Simulation summary

- LaZnGeI (space group R$\bar{3}$m), +3.6% biaxial (0001) strain at constant perpendicular cell length: rev-vdW-DF2 theoretical band gap 0.22 eV
- Ir$_{2}$AgZn$_{5}$ (space group I4/mmm), in the unit cell of Ir$_{2}$CuZn$_{5}$: PBEsol mean distance to the nearest neighbour 2.644 Å, mean distance from the Ag site to its 12 nearest neighbours 2.649 Å
- CdPbSSe (space group R3m): r2SCAN electron effective mass 0.67 electron masses
- NbWTi₄Si₂C₈ (space group Pm, #6): PBEsol density of states within about 0.4 eV of the Fermi level 0.335 states/eV per atom
- Ca2TeF2 (space group P-3m1): PBEsol volume 20.3 Å³ per atom
- Ba$_{5}$N$_{2}$SeS (space group Cm): GLLB-SC theoretical band gap 2.07 eV
- MgHfTiO$_{5}$ (space group Cmc2$_{1}$), biaxial ε$_{∥}$ = +0.8%, (001) plane: r2SCAN lattice constant a 3.893 Å, lattice constant b 10.08 Å, lattice constant c 10.09 Å, density 5.552 g/cm³, mean distance to the nearest neighbour 1.950 Å, shortest distance from Hf to its first shell of neighbours 1.980 Å
- SiO$_{2}$ (silicon(IV) oxide) (space group I4$_{1}$/amd): PBEsol (remark: without LO-TO splitting) highest zone-center phonon 922 cm⁻¹; vs experiment: SiO2 (P42/mnm): highest zone-centre phonon 966.2 cm⁻¹ (Raman)
- TiAgPtAl (space group I$\bar{4}$m2), in the unit cell of TiCoPtAl: rev-vdW-DF2 density of states within about 0.2 eV of the Fermi level 0.387 states/eV per atom, mean Fermi velocity 2.348 10⁵ m/s
- MgCd2Zn3S6 (space group P3m1), +1% biaxial strain in the (11-20) plane: evGW@r²SCAN theoretical band gap 2.96 eV
- RbRhS$_{2}$ (space group R3m): PBEsol lowest optical phonon at the zone centre (negative if imaginary) 83.13 cm⁻¹
- C$_{7}$H$_{9}$NO$_{2}$Se (space group P1), in the unit cell of C$_{7}$H$_{9}$NO$_{2}$S: HSE06+D3(BJ) (remark: doubtful) electron effective mass 2.36 electron masses
- Sr$_{3}$RhC$_{3}$P$_{2}$N (space group Pm): HSE06 theoretical smallest direct gap 0.822 eV, hole mass (harmonic mean over directions) 0.592 m_e
- Cu$_{2}$CdHfSe$_{2}$Te$_{2}$ (space group Fmm2): r2SCAN volume 27.1 Å³ per atom
- Cd$_{2}$Nb$_{2}$O$_{7}$ (cadmium niobate) (space group C2/m): MACE-MPA-0 (machine-learned potential) lowest optical phonon at the zone centre (negative if imaginary) 52.89 cm⁻¹
- Mg$_{2}$FeH$_{6}$ (dimagnesium iron hexahydride) (space group Fm$\bar{3}$m): PBEsol theoretical smallest direct gap 1.775 eV
- CuZnHgBS$_{4}$ (space group I$\bar{4}$): r2SCAN theoretical smallest direct gap 0.958 eV
- Ag$_{7}$Ga (space group Fmmm): LDA volume 15.9 Å³ per atom
- Zr$_{3}$AlN (space group Cmcm), +3% uniaxial strain parallel to [001]: PBEsol density of states within about 0.2 eV of the Fermi level 0.626 states/eV per atom, energy relative to the unstrained cell 9.451 meV/atom, uniaxial stress, positive in tension 5.935 GPa
- KNaPH (space group P3m1), +1.5% uniaxial strain parallel to [11$\bar{2}$0]: PBEsol volume 22.4 Å³ per atom
- K2HgSiTe4 (space group I-42m), +0.75% uniaxial strain along [001]: r2SCAN volume 34.0 Å³ per atom
- Fe$_{2}$Ir$_{4}$Pt$_{3}$ (space group C2/m): HISS (remark: not the ground state) theoretical band gap 0.00 eV
- Pd$_{7}$AlGe$_{2}$ (space group I4/mmm): r²SCAN+rVV10 theoretical band gap 0.00 eV
- Hf3SnO8 (space group P-4m2): SevenNet-l3i5 (machine-learned potential) formation energy -2.99 eV per atom
- ordered Sb$_{2}$S$_{1.5}$Te$_{1.5}$ (space group Cm): PET-OMat-S+D3(BJ) (machine-learned potential) shear modulus (Hill average) 15.14 GPa, Young's modulus (Hill average) 38.75 GPa, Poisson's ratio (Hill average) 0.280
- TiTaNbN$_{3}$ (space group P3m1), at p = 9 GPa: PBEsol density of states within about 0.2 eV of the Fermi level 0.416 states/eV per atom
- Co$_{2}$Ni$_{9}$As (space group P4/mmm), biaxial ε$_{∥}$ = -2.4%, (001) plane: PBEsol magnetic moment 0.64 μB per atom
- Mg$_{2}$Mn$_{2}$S$_{3}$Se (space group Cm): r2SCAN electron effective mass 1.32 electron masses
- Cd7S5Se2 (space group C2/m): LDA theoretical band gap 0.00 eV
- BaCrF6 (space group Fm-3m), spins up-up-down: PBEsol volume 21.0 Å³ per atom; vs experiment: BaCrF6 (R-3m): volume 13.83 Å³/atom (diffraction)
- MgZrPt (space group P$\bar{6}$2m): r2SCAN elastic constant C33 145.4 GPa, elastic constant C44 56.47 GPa, Poisson's ratio (Hill average) 0.378, longitudinal speed of sound in a polycrystal 4.385 km/s, transverse speed of sound in a polycrystal 1.943 km/s, elastic Debye temperature 245.3 K
- Nb2C (space group P-3m1), +2% biaxial strain in the (11-20) plane: HSEsol density of states within about 0.2 eV of the Fermi level 0.190 states/eV per atom, mean Fermi velocity 3.426 10⁵ m/s, energy relative to the unstrained cell 15.71 meV/atom, mean in-plane stress, positive in tension 9.264 GPa